Simulation summary

MnCoPd2 in Pmmm, +2.4% biaxial strain in the (100) plane by PET-OMat-S (machine-learned potential) -> E_strain 13.31 meV atom⁻¹, ⟨σ_∥⟩ (tension positive) 6.162 GPa
NiCoSi2 in No. 4, -1% uniaxial strain along [001] by MACE-MPA-0 (machine-learned potential) -> E_strain 0.840 meV atom⁻¹, uniaxial stress σ (positive in tension) -2.501 GPa
AgSbCl4 in No. 2 by PBE+D3 -> N(E) within ~0.2 eV of E_F 0.597 states/eV per atom
Ga2ZnS2Se2 in No. 5 by DFT-PBEsol -> unit-cell edge length a 7.539 Å, lattice parameter b 10.57 Å, c-axis length 5.373 Å, density ρ 4.612 g/cm³, mean nearest-neighbour (NN) spacing 2.334 Å, lattice angle β of the conventional cell 134.1 deg
B2 MgAg in No. 221 by PET-MAD-S 1.6 (machine-learned potential) -> cell volume per atom 18.0 Å³/atom [experimental value: volume = 18.00 Å³/atom (diffraction)]
SnPbPF in No. 38, at 2 GPa by DFT (r2SCAN) -> N(E) within ~0.2 eV of E_F 0.205 states/eV per atom, average band velocity magnitude at E_F 5.725 10⁵ m/s
YInGa2N4 in Cm by DFT-PBE (remark: without LO-TO splitting) -> highest optical phonon frequency at Γ 591 cm-1
Mn2PdSSe2 in P3m1, on the lattice of Mn2NiSSe2 by DFT-PBEsol -> mean nearest-neighbour (NN) spacing 2.455 Å, average Pd-site bond length (3 nearest neighbors) 2.444 Å
W3VS5Se3 in P3m1 by DFT-PBE -> net magnetic moment μ 0.07 μ_B/atom
Si in Ia-3 by DFT-PBE -> cell volume per atom 18.5 Å³/atom [experimental value: volume = 18.26 Å³/atom (diffraction)]
Fe4Cd4CO in No. 47, on the lattice of Mn4Fe4CO by DFT-PBEsol -> N(E) within ~0.2 eV of E_F 0.688 states/eV per atom, spin polarisation near the Fermi level -63.88 %, largest local magnetic moment (spin contribution) 2.116 Bohr magnetons
BiInCu6 in No. 25, +3% biaxial strain in the (001) plane, other dimensions held by DFT (LDA) -> N(E) within ~0.2 eV of E_F 0.280 states/eV per atom, E_strain 22.58 meV atom⁻¹, ⟨σ_∥⟩ (tension positive) 7.856 GPa
In2Ga2SbBi3 in No. 6 by revTPSS (remark: doubtful: it includes the strain energy of another functional's geometry) -> enthalpy of formation 0.01 eV/atom
GaPS2Se2 in P2/m by PBE+D3(BJ) -> N(E) within ~0.2 eV of E_F 0.308 states/eV per atom
Zn3CaO4 in No. 160 by HSE06+D4 -> computed lowest direct band-gap energy E_dir 2.691 eV
Cd4Mg2Se3Te3 in No. 156, -0.8% uniaxial strain along [11-20] by DFT-PBEsol -> average electron effective mass 0.09 m₀